compound & space group & case & method & result & observed \\
\hline
Al2 As1 In2 P1 Sb2 & Cm & uniaxial strain ε = -0.5% along [100] & HISS & theoretical smallest direct gap 0.814 eV; E$_{strain}$ 0.238 meV/atom; applied uniaxial stress (σ > 0 for tension) -0.554 GPa & - \\
CdZnAl4O8 & R3m & - & LDA (VWN) & theoretical smallest direct gap 2.449 eV & - \\
CsRb3I8 & Cm & - & vdW-DF3-opt2 & theoretical smallest direct gap 1.266 eV & - \\
Ag1 Cu1 Hg1 Se4 Sn1 & I-4 & - & revPBE0+SOC & theoretical smallest direct gap 0.777 eV & - \\
stannite Cu$_2$HgGeTe$_4$ & - & - & HSE06 hybrid DFT & theoretical smallest direct gap 0.436 eV; direction-averaged hole mass m$_h$ (harmonic mean) 0.115 m₀ & - \\
I1 O1 Y1 & R-3m & - & r2SCAN+D3(BJ)-ATM & theoretical smallest direct gap 2.821 eV & - \\
Mg2 Pb4 S3 Se3 & C2/m & - & HSE06 hybrid DFT & theoretical smallest direct gap 1.139 eV & - \\
Cd1 Mg1 Te4 Zn2 & I-4 & - & HISS & theoretical smallest direct gap 2.611 eV & - \\
chalcopyrite ZnGeAs$_2$ & - & +1.2% (110) biaxial strain & GW (G0W0 from HSE06) & theoretical smallest direct gap 1.190 eV & unstrained ZnGeAs2 (chalcopyrite, I-42d): band gap 1.15 eV (at Γ) \\
Al3 As1 N1 P1 & Imm2 & -2% (001) biaxial strain & PBEsol0 & theoretical smallest direct gap 1.535 eV & - \\
rock-salt MgTe & - & at p = 2 GPa & MN12-SX & theoretical smallest direct gap 3.550 eV & MgTe (F-43m) at ambient pressure: band gap 3.5 eV (quoted in the Experimental column of Table 1) \\
AgInTe2 & I-42m & - & HSE06 hybrid DFT & theoretical smallest direct gap 1.754 eV & AgInTe2 (I-42d): smallest direct gap 1.12 eV (300 K, absorption) \\
chalcopyrite-type ZnSnP$_2$ & - & - & DFT-LDA & theoretical smallest direct gap 0.644 eV & band gap 1.45 eV (chalcopyrite, 300 K, direct, undoped) \\
Ag1 F6 K1 Pb1 & P312 & - & DD-r2SCANH+SOC & theoretical smallest direct gap 6.009 eV & - \\
F1 In1 O3 Sr2 & P4/nmm & fixed Ba$_2$InO$_3$F cell & HISS & theoretical smallest direct gap 5.071 eV & - \\
Mg3 Se5 Te1 Zn3 & P3m1 & - & r2SCAN+rVV10 & theoretical smallest direct gap 1.306 eV & - \\
As1 Co1 O4 & C2/m & at p = 6 GPa & evGW0@PBEsol & theoretical smallest direct gap 2.918 eV & - \\
Au1 Cl1 Cs3 I2 Rb1 & Pm & - & HSE06 hybrid DFT & theoretical smallest direct gap 4.070 eV & - \\
S2 Zr1 & P2$_1$/m & - & AM05 & theoretical smallest direct gap 1.120 eV & - \\
Sr3Al2As4 & C2/c & +1.5% biaxial strain in the (100) plane, other dimensions held & DD-PBE0 & theoretical smallest direct gap 1.823 eV & - \\
Mg2 N3 P1 & Cmc2$_1$ & +2% (100) biaxial strain & DD-r2SCANH & theoretical smallest direct gap 6.742 eV & - \\
chalcopyrite AgGaSe$_2$ & - & at p = 1.5 GPa & HSE06 hybrid DFT & theoretical smallest direct gap 1.455 eV & AgGaSe2 (chalcopyrite, I-42d) at ambient pressure: band gap 1.8 eV (298 K, direct) \\
As1 Bi1 K2 Li4 & Pmm2 & - & r2SCAN+SOC & theoretical smallest direct gap 0.607 eV & - \\
C2 Si1 Ti1 & P-4m2 & under uniaxial strain of +2.4% in the [100] direction, other dimensions fixed & HSE06 hybrid DFT & theoretical smallest direct gap 1.706 eV & - \\
H6 Li1 Na2 Rh1 & P-3m1 & +0.8% (0001) biaxial strain & RS-DDH & theoretical smallest direct gap 5.747 eV & - \\
InAl3Sb2As2 & Cm & +1.6% biaxial strain in the (010) plane & HSE06 hybrid DFT & theoretical smallest direct gap 0.430 eV; E$_{strain}$ 5.402 meV/atom; avg. in-plane stress (+ = tension) 1.950 GPa & - \\
Cd2HgZn3S6 & P3m1 & -1% biaxial strain in the (10-10) plane & HSEsol+SOC & theoretical smallest direct gap 1.759 eV & - \\
F1 Ge1 La1 N2 & Cmcm & uniaxial strain ε = -2.4% along [100] & GW (G0W0 from r2SCAN) & theoretical smallest direct gap 2.871 eV & - \\
ordered Mg$_{0.75}$Cd$_{0.25}$Te & P-4m2 & - & HSE06 hybrid DFT & theoretical smallest direct gap 2.712 eV & Mg0.75Cd0.25Te (alloy, F-43m): band gap 2.8 eV (film) \\
ordered In$_{0.5}$Ga$_{0.5}$N & I-42d & - & HSE06 hybrid DFT & theoretical smallest direct gap 1.504 eV & In0.5Ga0.5N (alloy, wurtzite, P63mc): band gap 1.75 eV (film, 295 K, optical absorption) \\
Sb1 Sc1 Sn1 Te4 & R3m & uniaxial strain ε = +2% along [0001] & r2SCAN meta-GGA & theoretical smallest direct gap 0.586 eV & - \\
Se2 Zr1 & Pbca & - & HSE06 hybrid DFT & theoretical smallest direct gap 1.347 eV & Se2 Zr1 (P-3m1): smallest direct gap 1.61 eV \\